Formula, Space group, System, Method, Remark, Highest zone-center phonon [cm-1], observed
carborundum, P-6m2, -, PBE, without LO-TO splitting, 858, "SiC (3C (zinc blende), F-43m): highest zone-centre phonon = 797.5 cm⁻¹ (292 K, FTIR reflectance)"
In3GaTeSe3, Pm, -, PBE+D3(BJ), without LO-TO splitting, 248, -
alpha-germanium monotelluride, -, -, LDA, without LO-TO splitting, 126, "highest zone-centre phonon = 122 cm⁻¹ (rhombohedral, A1 mode, Raman)"
CdZn3STe3, Pmm2, -, PET-MAD-S 1.6 (machine-learned potential), without LO-TO splitting, 270, -
rock-salt scandium mononitride, Fm-3m, -, PBE, without LO-TO splitting, 286, "ScN (Fm-3m): highest zone-centre phonon = 340.7 cm⁻¹ (film, spectroscopic ellipsometry)"
beta-Ge3N4, P63/m, "-3.6% biaxial strain in the (0001) plane, other dimensions held", PBEsol, without LO-TO splitting, 971, "unstrained Ge3N4 (Fd-3m): highest zone-centre phonon = 854 cm⁻¹ (polycrystal, Raman)"
TaNbW2, P2/m, -, PBEsol, without LO-TO splitting, 249, -
1T-hafnium(IV) selenide, P-3m1, +1.6% uniaxial strain along [11-20], PBE+D3(BJ), without LO-TO splitting, 216, -
La2ScAlO6, P4/mmm, -, MACE-MPA-0 (machine-learned potential), without LO-TO splitting, 711, -
α-titanium, -, -, GFN1-xTB (tight binding), without LO-TO splitting, 303, -
Ag2MgGeS4, I-4, -, PET-MAD-S 1.6 (machine-learned potential), without LO-TO splitting, 362, -
MnRu2Si, Fm-3m, on the lattice of MnCo2Si, SevenNet-l3i5 (machine-learned potential), without LO-TO splitting, 312, -
Ti3V2N5, Immm, -, PET-MAD-S 1.6 (machine-learned potential), without LO-TO splitting, 582, -
niobium monophosphide, I41md, "+2.25% biaxial strain in the (001) plane, other dimensions held", PBE, without LO-TO splitting, 363, "unstrained NbP (I41md): highest zone-centre phonon = 391 cm⁻¹ (single crystal, Raman at room temperature)"
Ga2AlSb3, Imm2, -, MACE-MPA-0 (machine-learned potential), without LO-TO splitting, 282, -
germanium monoselenide, -, two-dimensional crystal, r2SCAN, doubtful: it relaxed to a cell whose proportions differ from the given one's by over 8%; without LO-TO splitting, 246, -
Re3P, I-42m, -, PET-OMat-S (machine-learned potential), without LO-TO splitting, 464, -
ordered Si0.5Ge0.5, R-3m, "+3% uniaxial strain along [11-20], other dimensions held", PET-MAD-S 1.6 (machine-learned potential), without LO-TO splitting, 476, "Si0.5Ge0.5 (diamond-type random alloy, Fd-3m): highest zone-centre phonon = 490 cm⁻¹ (film, 300 K, Raman scattering)"
thallium lead triiodide, Pm-3m, -, PET-OMAD-S (machine-learned potential), without LO-TO splitting, 92, -
Cd2HfZrO6, I4/m, -, SevenNet-0 (machine-learned potential), without LO-TO splitting, 819, -
PbCu2O3, Cmmm, -, PET-OMat-S (machine-learned potential), without LO-TO splitting, 547, -
MgW, Cmmm, +1.5% biaxial strain in the (001) plane, PBEsol, without LO-TO splitting, 289, -
ordered Nb0.5Ta0.5, Pm-3m, -, LDA, without LO-TO splitting, 199, -
RbKHgO2, I4mm, +1.2% uniaxial strain along [001], PBE, without LO-TO splitting, 581, -